{"formula": "ZrMnInF7", "sg": "Cmcm", "xc": "PBE+U", "volume [Å³/atom]": 15.8}
{"formula": "InGa2AlP4", "sg": "Cm", "xc": "PET-OMAD-S (machine-learned potential)", "volume [Å³/atom]": 21.5}
{"formula": "Zn2Cd2Se2TeS", "sg": "P3m1", "xc": "DFT (LDA)", "theoretical band gap [eV]": 0.00}
{"formula": "Hf2Si3C5", "sg": "R3m", "xc": "rev-vdW-DF2", "formation energy [eV/atom]": 0.38}
{"formula": "Ni3EuGe2", "sg": "P6/mmm", "xc": "PBE+U", "magnetic moment [μB/atom]": 1.23}
{"formula": "TiZrBa2O6", "sg": "P4/mmm", "case": "+1% uniaxial strain parallel to [001]", "xc": "DFT-PBE", "volume [Å³/atom]": 14.2}
{"formula": "Ni9LaMg2", "sg": "R-3m", "xc": "LAK", "remark": "doubtful", "spin polarisation near the Fermi level [%]": -58.72, "largest spin moment on one atom [μB]": 0.540}
{"formula": "CuInO", "sg": "C2/m", "xc": "DFT-PBEsol", "lattice constant a [Å]": 6.636, "lattice constant b [Å]": 7.186, "lattice constant c [Å]": 8.481, "density [g/cm³]": 6.562, "mean distance to the nearest neighbour [Å]": 1.980, "β of the conventional cell [°]": 103.3}
{"formula": "TiNbPb2O6", "sg": "P4/mmm", "case": "+1.2% isotropic strain within the (110) plane", "xc": "DFT-PBEsol", "energy relative to the unstrained cell [meV/atom]": 3.035, "mean in-plane stress, positive in tension [GPa]": 3.273}
{"formula": "SnLi4SiP4", "sg": "Amm2", "xc": "DFT-PBEsol", "longest distance from Li to its first shell of neighbours [Å]": 2.494}
{"formula": "ZrTaC2", "sg": "R-3m", "xc": "DFT-PBE", "volume [Å³/atom]": 12.0}
{"formula": "Ni2CoMn", "sg": "Pmmm", "case": "+1% uniaxial strain parallel to [001]", "xc": "DFT-PBEsol", "volume [Å³/atom]": 10.7}
{"formula": "RuCo3", "sg": "Pm-3m", "xc": "DFT-PBE", "formation energy [eV/atom]": 0.16}
{"formula": "GeSnSSe3", "case": "ultrathin sheet", "xc": "DFT-PBEsol", "mean distance to the nearest neighbour [Å]": 2.536, "height between the outermost atoms [Å]": 3.156, "lattice constant a [Å]": 3.644, "lattice constant b [Å]": 6.320, "mean distance from the Ge site to its 6 nearest neighbours [Å]": 2.537}
{"formula": "indium mononitride", "case": "+0.75% uniaxial strain parallel to [1-100]", "xc": "DFT-r2SCAN", "volume [Å³/atom]": 15.7, "lab value": "unstrained InN (P63mc): volume 15.39 Å³/atom (diffraction)"}
{"formula": "Mo3WNb", "sg": "Fmm2", "case": "+1% isotropic strain within the (001) plane", "xc": "DFT-PBEsol", "lattice constant a [Å]": 3.190, "lattice constant b [Å]": 4.517, "lattice constant c [Å]": 22.15, "density [g/cm³]": 11.75, "mean distance to the nearest neighbour [Å]": 2.711, "shortest distance from Mo to its first shell of neighbours [Å]": 2.693}
{"formula": "cadmium metastannate", "sg": "C2/m", "case": "+2.4% isotropic strain within the (100) plane", "xc": "MACE-MPA-0 (machine-learned potential)", "volume [Å³/atom]": 14.5}
{"formula": "ReMo2TaS8", "sg": "Pmm2", "xc": "rev-vdW-DF2", "density of states within about 0.4 eV of the Fermi level [states/eV per atom]": 0.415}
{"formula": "Nb2TaP3", "sg": "Immm", "xc": "DFT-PBE", "density [g/cm³]": 7.789, "mean distance to the nearest neighbour [Å]": 2.497, "lattice constant a [Å]": 3.581, "lattice constant b [Å]": 5.057, "lattice constant c [Å]": 10.82, "mean distance from the P site to its 6 nearest neighbours [Å]": 2.539}
{"formula": "As2Sn2O7", "sg": "Fd-3m", "xc": "MACE-MPA-0 (machine-learned potential)", "longitudinal speed of sound in a polycrystal [km/s]": 6.474, "transverse speed of sound in a polycrystal [km/s]": 3.496, "elastic Debye temperature [K]": 498.7}
{"formula": "Fe2CoPt", "sg": "P2/m", "xc": "DFT-PBEsol", "density of states within about 0.2 eV of the Fermi level [states/eV per atom]": 1.041, "mean Fermi velocity [10⁵ m/s]": 2.688, "spin polarisation near the Fermi level [%]": -65.01, "largest spin moment on one atom [μB]": 2.803}
{"formula": "PtCu3", "sg": "Imm2", "xc": "DFT (LDA)", "theoretical band gap [eV]": 0.00, "lab value": "PtCu3 (disordered fcc (A1), Fm-3m): band gap 0 eV (metallic, no gap)"}
{"formula": "Co2Ni2GeSi", "sg": "P-6m2", "xc": "DFT-PBE", "density [g/cm³]": 8.235, "mean distance to the nearest neighbour [Å]": 2.339, "lattice constant a [Å]": 3.940, "lattice constant c [Å]": 5.038, "mean distance from the Co site to its 14 nearest neighbours [Å]": 2.589}
{"formula": "inverse spinel MgGa2O4", "sg": "Imma", "case": "-2.4% uniaxial strain along [010], other dimensions held", "xc": "DFT-PBE", "electron effective mass [m_e]": 0.26}